First-principles data

In the lab, TiS2 (P-3m1) shows a density of 3.22 g/cm³ (approximate) and a = 3.41 Å (CdI2 type). PBE+D3(BJ) predicts that TiS2 (P-3m1, #164) has a density of 3.450 g/cm³, a mean distance to the nearest neighbour of 2.409 Å, a lattice constant a of 3.359 Å, a lattice constant c of 5.518 Å and a mean distance from the Ti site to its 6 nearest neighbours of 2.409 Å.

PBE predicts that ordered W0.5Mo0.5N (P3m1, #156) (2 GPa) has a density of states within about 0.2 eV of the Fermi level of 0.334 states/eV per atom.

WC gives L12 NbZn3 a bulk modulus of 145 GPa.

PBE predicts that TeMoO6 (P4mm, #99) has a lowest optical phonon at the zone centre (negative if imaginary) of -106.9 cm⁻¹.

PET-MAD-S 1.6 (machine-learned potential) gives Cd4SSe2Te (P3m1) a shear modulus (Hill average) of 15.39 GPa, a Young's modulus (Hill average) of 41.61 GPa, an elastic constant C11 of 68.42 GPa, an elastic constant C12 of 37.81 GPa, an elastic constant C13 of 33.44 GPa and an elastic constant C33 of 75.87 GPa.

PBEsol gives Mn2Fe2CoNi3 (P4mm, #99) ((001) plane strained biaxially by +1.5%) a volume of 11 Å³ per atom.

PBEsol gives Mg3Zn3SSe5 (P3m1) (on the lattice of Cd3Zn3SSe5) a mean electron mass of 0.15 electron masses.

GW (G0W0 from LDA) predicts that ZnSiN2 (P3m1, #156) (uniaxial strain ∥ [0001]: +1%, transverse dimensions constant) has a theoretical band gap of 2.0 eV.

PBE predicts that MnIrSi (Pnma, #62) has a net moment of 1.2 μB per atom.

PBE gives WMoGe2Si2 (Cm, #8) ((010) plane strained biaxially by -2%) a density of states within about 0.4 eV of the Fermi level of 0.183 states/eV per atom, an energy relative to the unstrained cell of 16.21 meV/atom and a mean in-plane stress, positive in tension of -9.234 GPa.

HSE06@PBE gives In5AlP6 (Pm) a theoretical band gap of 1.4 eV.

PBE gives MgSnZn4O6 (P3m1, #156) a density of 5.197 g/cm³, a mean distance to the nearest neighbour of 2.025 Å, a lattice constant a of 3.324 Å, a lattice constant c of 16.72 Å and a mean distance from the Sn site to its 4 nearest neighbours of 2.343 Å.

As measured, Al (Fm-3m) at ambient pressure has a melting point of 660 °C (99% purity). r²SCAN gives Al (Fm-3m) (at 4 GPa) a density of states within about 0.2 eV of the Fermi level of 0.341 states/eV per atom, a mean Fermi velocity of 15.32 10⁵ m/s and a melting point of 1386 K.

In experiments on SnSSe (alloy, P-3m1), the band gap is 1.59 eV (nanostructure, diffuse reflectance). GW (G0W0 from PBE) predicts that SnSSe (C2/m, #12) has a theoretical band gap of 1.2 eV.

r²SCAN predicts that Pb4SnS5 (Immm, #71) ([100], [001] shear strain component = +4.5%) has a mean distance to the nearest neighbour of 2.891 Å, a shortest distance from Pb to its first shell of neighbours of 2.902 Å and a longest distance from Pb to its first shell of neighbours of 3.078 Å.

r2SCAN+rVV10 gives SrNdV2O5 (P4/mmm, #123) (remark: doubtful) a density of states within about 0.2 eV of the Fermi level of 0.584 states/eV per atom.